Calculated properties

triclinic Au2CuAsO4 (space group P1) was studied in GGA-PBEsol, where its volume equals 14.5 Å³ per atom.

Within r2SCAN meta-GGA, rhombohedral Sc2NO (space group R-3m) is found to have a volume of 11.3 Å³ per atom.

C54 TiGe2 (space group Fddd) was studied in DFT-LDA, where its volume equals 15.3 Å³ per atom. As measured, it has a volume of 15.97 Å³/atom (diffraction).

Within PET-OMAD-S (machine-learned potential), wurtzite GaSb (space group P63mc) is found to have a volume of 28.5 Å³ per atom.

monoclinic C2H6Cl2STe (space group P2_1) was studied in HSE06+D3, where its volume equals 15.6 Å³ per atom.

orthorhombic HfIrNi (space group Cmcm) was studied in r2SCAN meta-GGA, where its volume equals 15.6 Å³ per atom.

Within GGA-PBEsol, AgCu7 (space group P-6m2) (at 3 GPa) is found to have a volume of 13.0 Å³ per atom.

Nb2CoSi3 (space group Cmmm) was studied in PET-OMat-S (machine-learned potential), where its volume equals 14.4 Å³ per atom.

Within HSE06 hybrid DFT, Pb2ScBiO6 (space group R-3) is found to have a volume of 14.1 Å³ per atom.

Within HSEsol, tetragonal Rh3Ni3Ru2Al8 (space group P4/mmm) is found to have a volume of 12.4 Å³ per atom.

Within PET-MAD-S 1.6 (machine-learned potential), Y3PbC (space group Pm-3m) (-1.6% biaxial strain in the (110) plane) is found to have a volume of 23.2 Å³ per atom.

monoclinic Ag9Cu (space group C2/m) (at 4 GPa) was studied in GFN1-xTB (tight binding), where its volume equals 17.8 Å³ per atom.

orthorhombic CSe2 (space group Pnma) was studied in BLYP+D3(BJ), where its volume equals 27.5 Å³ per atom.

tetragonal Cd3HgS3Se (space group P4/mmm) was studied in r2SCAN meta-GGA, where its volume equals 21.3 Å³ per atom.

rhombohedral P (space group R-3m) (at 6 GPa) was studied in DFT-LDA, where its volume equals 16.6 Å³ per atom. Experiment gives P (Cmce) at ambient pressure a volume of 19.03 Å³/atom (293 K, diffraction).

Within PET-MAD-S 1.6 (machine-learned potential), cubic K2TaBr6 (space group Fm-3m) is found to have a volume of 31.7 Å³ per atom.

rhombohedral NiAu2Sn4 (space group R-3m) was studied in r2SCAN meta-GGA, where its volume equals 22.0 Å³ per atom.

orthorhombic In3NbP2Cl2 (space group Fmm2) was studied in r²SCAN+rVV10, where its volume equals 24.5 Å³ per atom.

Within PET-MAD-S 1.6 (machine-learned potential), rhombohedral NaBrF2 (space group R-3m) is found to have a volume of 18.1 Å³ per atom.

Within HSE06 hybrid DFT, cubic V2CrFe (space group Fm-3m) is found to have a volume of 11.6 Å³ per atom.

trigonal Fe2In (space group P-3m1) was studied in HSE06 hybrid DFT, where its volume equals 15.3 Å³ per atom.

Within SevenNet-l3i5 (machine-learned potential), tetragonal NiVGe (space group I4/mmm) is found to have a volume of 13.4 Å³ per atom.

Within r2SCAN meta-GGA, orthorhombic RuPt4NiSi4 (space group Amm2) (-0.5% uniaxial strain along [100]) is found to have a volume of 14.3 Å³ per atom.

tetragonal TaNbPt (space group P4/nmm) was studied in GGA-PBEsol, where its volume equals 16.8 Å³ per atom.